Calculated properties

crystal  space group  case  theory  remark  formation energy [eV per atom]  experimental value
CoLaSiP  P4/nmm, tetragonal  -  PBEsol  -  -0.97  -
LaCeAu2Sb2Bi2  Pmm2  1 + 1 superlattice  PBEsol+D3(BJ)  doubtful: it includes the strain energy of another functional's geometry  -0.71  -
LaAg2AlIn  I4mm  1 + 1 superlattice  HSE06  doubtful: it includes the strain energy of another functional's geometry  -0.39  -
ordered CaGa2Sn0.5Ge0.5  Cmmm, orthorhombic  -  vdW-DF2  -  -0.28  -
Sn2Au2Sr  P4/nmm, tetragonal  -  vdW-DF2  doubtful: it includes the strain energy of another functional's geometry  -0.36  -
dysprosium orthoarsenate  I41/amd, tetragonal  -  r2SCAN  -  -2.55  -
Cu2Pd3  R-3m, rhombohedral  -  HSE06  -  -0.08  -
PdNb  P4/nmm, tetragonal  -  RPA@r2SCAN  -  -0.33  -
SnSe2  I-42d  -  r2SCAN+D3(BJ)  doubtful: it includes the strain energy of another functional's geometry  -0.37  SnSe2 (P-3m1): formation enthalpy -124.7 kJ/mol (298 K)
KNbO3  Amm2  -  SevenNet-l3i5 (machine-learned potential)  -  -2.45  formation enthalpy -1336 kJ/mol (orthorhombic perovskite, powder, 298 K, oxide melt solution calorimetry with thermochemical cycle)
PdNiNb  Pmmm, orthorhombic  1/1 superlattice  WC  -  -0.33  -
ZrNi2Si2  I4/mmm  -  optPBE-vdW  -  -0.76  -
ordered CaMgTa0.5Nb0.5N3  C2, monoclinic  1/1 superlattice  PET-MAD-S 1.6 (machine-learned potential)  -  -1.33  -
ordered CaPd2Sn0.5Ge0.5Si  P4mm, tetragonal  1/1 superlattice  AM05  doubtful: it includes the strain energy of another functional's geometry  -0.75  -
ordered Ba0.5Sr0.5NiZnSiGe  P2, monoclinic  2/2 superlattice  r2SCAN  -  -0.39  -
B19 AuTi  Pmma, orthorhombic  -  SevenNet-l3i5 (machine-learned potential)  -  -0.41  -
TaMoIr4Co2  C2  2 + 2 superlattice  r2SCAN  -  -0.35  -
Ni4CoNb  F-43m, cubic  -  r2SCAN  -  -0.16  -
Cr2NiB2  Immm  -  r2SCAN-L  doubtful: it includes the strain energy of another functional's geometry  -0.31  -
FrCsPtH2  I4mm  3 + 3 superlattice  PET-MAD-S 1.6+D3(BJ) (machine-learned potential)  -  -0.36  -
InHS  P-1, triclinic  -  rev-vdW-DF2  -  -0.38  -
KCsCAs2  Cm, monoclinic  3/3 superlattice  AM05  doubtful: it includes the strain energy of another functional's geometry  0.07  -
ScKO2  P63/mmc, hexagonal  -  r2SCAN  -  -3.06  -
MoNbB4  P6/mmm, hexagonal  2/2 superlattice  RPA@r2SCAN  -  -0.49  -